Computed values

According to PET-OMAD-S+D3(BJ) (machine-learned potential), In₂GaAl₃P₃As₃ [Cm] has a bulk modulus of 73 GPa.
At the GGA-PBEsol level, the (100) surface of VNbO4 [I-4m2] (7.7 Å film) shows a density of states within about 0.2 eV of the Fermi level of 0.525 states/eV per atom, a spin polarisation near the Fermi level of 86.55 % and a largest spin moment on one atom of 1.732 μB.
According to GGA-PBEsol, Ag₂CuSn [P2₁/m] has a shortest distance between two atoms of 2.698 Å.
At the PET-MAD-S 1.6 (machine-learned potential) level, Bi substituting for Hf in HfZrN2 [P-3m1] (1 in 8) shows a substitution energy of 7.07 eV.
According to PET-OMat-S (machine-learned potential), ordered Ta₀.₂₅Nb₀.₇₅P [Pmm2] has a volume of 16.1 Å³ per atom.
Experimentally, Ag2GeS3 (Cmc21) has a band gap of 2.04 eV (powder, UV-vis diffuse reflectance). At the HSE06 level, Ag₂GeS₃ [Cmc2₁] shows a calculated band gap of 1.60 eV.
According to LDA, TaWS2Se2 [P3m1] (under -2.4% of biaxial strain in the (0001) plane) has a density of states within about 0.4 eV of the Fermi level of 0.374 states/eV per atom.
According to SevenNet-l3i5 (machine-learned potential), a S_N center (site 1 of 2) in BN [P6̄m2] (1-in-18 replacement) (remark: doubtful: it includes the strain energy of another functional's geometry) has a substitution energy of 4.42 eV.
According to GGA-PBE, Mn₃Sn (0001) [P6₃/mmc] (slab thickness = 8.6 Å) has a mean distance to the nearest neighbour of 2.562 Å, a distance between the film's outermost nuclei of 7.067 Å and a shortest distance between two atoms of 2.463 Å.
According to PBE+D3(BJ), an In_Mo center in TiMoS₄ [P6̄m2] (1-in-4 replacement) has a lattice constant a of 3.302 Å, a lattice constant c of 11.71 Å, a mean distance from the doped site to its 6 nearest neighbours of 2.575 Å and a change in volume per atom of 3.886 %.
According to GGA-PBE, a Ti_Pb⁰ center in Pb₂ZrTiO₆ [P4mm] (vs. pure elements, 30 atoms/cell) has a formation energy of -1.16 eV.
According to LAK, the (11-20) surface of MgZnNF [P-6m2] (7.0 Å film) (remark: doubtful: it includes the strain energy of another functional's geometry) has a surface energy of 0.68 J/m².